First-principles data

Crystal  Symmetry  Case  Method  Computed lowest direct band-gap energy E_dir [eV]  measured
RbBeCl3  Cmc21  -  HISS  7.495  -
Be4S3O  P-43m, #215  -  N12-SX  3.672  -
Mg2KCsSb2  P4mm, #99  -  ωB97X  5.512  -
Rb3YCl6  R-3  on the lattice of Rb3LaCl6  HSE06 hybrid DFT  6.404  -
germanium diiodide (GeI2)  P3m1, #156  -  GW (G₀W₀@PBEsol)  2.712  GeI2 (P-3m1): band gap = 2.59 eV (optical measurement)
zirconium diselenide (ZrSe2)  R-3m, #166  (0001) biaxial strain, ε = -1.5%  HSEsol  1.733  unstrained ZrSe2 (P-3m1): smallest direct gap = 1.61 eV
MgCdGe2As4  I-4  -  HSE06 hybrid DFT  1.041  -
Ag2KSbSe4  I-42m, #121  (100) biaxial strain, ε = -1%  r2SCAN+SOC  0.454  -
rhombohedral Ca3SiO5  R3m  -3.6% biaxial strain in the (10-10) plane, other dimensions held  HSE06 hybrid DFT  4.893  -
IrAs2  P21/c  on the lattice of CoAs2  HSE06 hybrid DFT  1.767  -
In2LaKI6  R3, #146  -  GW (G₀W₀@r2SCAN)  4.234  -
Cu2CdGeS4  I-42m  -  HISS+SOC  2.111  Cu2CdGeS4 (orthorhombic wurtzite-like, Pmn21): band gap = 2.05 eV (quoted from earlier experiment)
Rb2K2CsF5  C2/m, #12  -  AM05  5.920  -
zirconium disulfide (ZrS2)  R-3m, #166  pressure: 1 GPa  HSE06+D3(BJ)  2.196  -
RbCs3Te2  P-4m2, #115  -  HSE06 hybrid DFT  2.570  -
HgAg2SiS2Se2  C2, #5  -  B3LYP+SOC  1.479  -